r2SCAN gives cubic perovskite BaFeO3 (uniaxial strain ∥ [111]: -1.2%) a magnetization M of 0.80 Bohr magnetons per atom. Measurements on unstrained BaFeO3 (cubic perovskite, Pm-3m) find a saturation moment per atom of 0.7 μB (powder, in a saturating field, magnetisation).

PBEsol predicts that antiperovskite Co4N (+2.25% biaxial strain in (001), no Poisson relaxation) has a magnetization M of 1.27 Bohr magnetons per atom.

HSE06 gives Co1 Ge1 Rh2 (space group I4/mmm) a magnetization M of 0.59 Bohr magnetons per atom.

PBEsol gives Co2 Fe1 Ni1 (space group P4/mmm) a magnetization M of 1.60 Bohr magnetons per atom.